Computed values

When CaCoF5 in No. 12 (-3% (001) biaxial strain) is calculated with PBEsol0, the theoretical minimum direct band gap is 5.091 eV and the highest spin moment of any atom is 3.287 μ_B.

When C4Cl6 in No. 12 (pressurized to 3 GPa) is calculated with HSE06+D3, the theoretical minimum direct band gap is 5.578 eV.

When chalcopyrite copper gallium telluride in No. 122 (+1% [110] uniaxial strain) is calculated with PBEsol, the theoretical minimum direct band gap is 0.311 eV. Measurements on unstrained CuGaTe2 (chalcopyrite, I-42d) find a band gap of 1.18 eV.

When Mg4Zn4S7Se in No. 156 (+1.5% (10-10) biaxial strain) is calculated with DD-RSH-CAM, the theoretical minimum direct band gap is 3.567 eV.

We ran GW (G0W0@r²SCAN) on SnO2 (tin dioxide) in No. 87 (applied [100]–[001] shear of +3.38%) and found that its theoretical minimum direct band gap is 3.991 eV. Experimentally, unstrained SnO2 (rutile, P42/mnm) has a band gap of 3.59 eV (direct forbidden).

We ran HSE06@PBE on GaAl3As2P2 in No. 6 (-3% [010] uniaxial strain) and found that its theoretical minimum direct band gap is 1.919 eV.

We ran SCAN on AlGaSe3 in No. 25 and found that its theoretical minimum direct band gap is 1.327 eV.

We ran r²SCAN on Mg4La4N4SO3 in No. 8 (+1.5% (001) biaxial strain) and found that its theoretical minimum direct band gap is 1.306 eV.

We ran HSE06+D3(BJ) on HfW2Se8 in No. 164 and found that its theoretical minimum direct band gap is 0.911 eV and its hole eff. mass (directional harmonic avg.) is 0.489 m_0.

We ran HSE06+D3(BJ) on C14H10 in P21 (at 4 GPa) and found that its theoretical minimum direct band gap is 3.293 eV.

We ran HSE06 on Lu2S3 (lutetium sulfide) in No. 62 (-2% [001] uniaxial strain) and found that its theoretical minimum direct band gap is 1.485 eV.

We ran r²SCAN on HfSi2O6 in No. 21 (pressurized to 20 GPa) and found that its theoretical minimum direct band gap is 3.078 eV.

We ran PBEsol on SnSi5 in No. 21 (fixed GeSi5 cell) (remark: doubtful: the gap is so narrow that the bands may be crossed or inverted) and found that its theoretical minimum direct band gap is 0.223 eV.

We ran PBEsol on Ba2ZnS3 in Pnma (+0.8% biaxial strain in the (001) plane) and found that its theoretical minimum direct band gap is 1.818 eV. In experiments on unstrained Ba2ZnS3 (Pnma), the band gap is 3.18 eV (powder, optical absorption spectrum).

When C7H5AtO2 in P21 is calculated with HSE06+D3, the theoretical minimum direct band gap is 3.180 eV.

When K2PtC6N6 in P-31m is calculated with HSE06, the theoretical minimum direct band gap is 7.303 eV.

We ran LC-ωPBE on SiBi4Te7 in No. 164 (+0.75% (0001) biaxial strain) and found that its theoretical minimum direct band gap is 4.731 eV.

We ran PBEsol on Pb4SnSe3Te2 in No. 107 (+2% (001) biaxial strain) and found that its theoretical minimum direct band gap is 0.184 eV.

We ran PBEsol on Mg2GaAl3O8 in R3m (+2.4% biaxial strain in the (10-10) plane, other dimensions held) and found that its theoretical minimum direct band gap is 2.951 eV.

We ran mBJ on IrSbP in No. 14 and found that its theoretical minimum direct band gap is 1.247 eV.

When rock salt indium nitride in No. 225 (-2.4% (001) biaxial strain) is calculated with PBEsol (remark: doubtful: the gap is so narrow that the bands may be crossed or inverted), the theoretical minimum direct band gap is 0.940 eV. Experiment gives unstrained InN (P63mc) a band gap of 0.7 eV (300 K, direct).

When Sr2SnO4 in P42/ncm (+3.6% biaxial strain in the (001) plane) is calculated with MS2, the theoretical minimum direct band gap is 2.999 eV. In experiments on unstrained Sr2SnO4 (Cmce), the optical gap is 4.6 eV (roughly, at an unstated temperature, by optical absorption).

We ran HSE06+D3(BJ) on Hf2Zr2Se7Te in Cm (at 1.5 GPa) (remark: doubtful: the gap is so narrow that the bands may be crossed or inverted) and found that its theoretical minimum direct band gap is 0.107 eV.

We ran HSE06 on Ag2SiS3 in P21/c (+1% biaxial strain in the (001) plane) and found that its theoretical minimum direct band gap is 2.751 eV.

When InSiS3 in No. 162 (+2% [1-100] uniaxial strain) is calculated with HSE06+D3, the theoretical minimum direct band gap is 2.928 eV, the energy difference ΔE with respect to the unstrained lattice is 2.828 meV/atom and the uniaxial normal stress (compression negative) is 2.067 GPa.

When BaAg2GeSSe3 in No. 1 is calculated with evGW0@r²SCAN, the theoretical minimum direct band gap is 1.645 eV.

When TiSeS4 in No. 10 (-2.4% (100) biaxial strain) is calculated with r²SCAN+D3(BJ), the theoretical minimum direct band gap is 0.794 eV.

We ran HSE06 on AgZn2GaSe4 in No. 6 and found that its theoretical minimum direct band gap is 0.572 eV.

When MgHg4Se2Te3 in I-4m2 is calculated with B3LYP, the theoretical minimum direct band gap is 0.510 eV.

We ran B3LYP on Sn2TiO4 in P42/mbc and found that its theoretical minimum direct band gap is 2.657 eV. As measured, it has a band gap of 1.5 eV (powder, surface photovoltage spectroscopy).

We ran HSE06 on Cu2In2Se2TeS in No. 1 and found that its theoretical minimum direct band gap is 0.874 eV.

When Rb5CuAs2 in No. 166 (fixed Cs5CuAs2 cell) is calculated with HSE12s, the theoretical minimum direct band gap is 0.836 eV.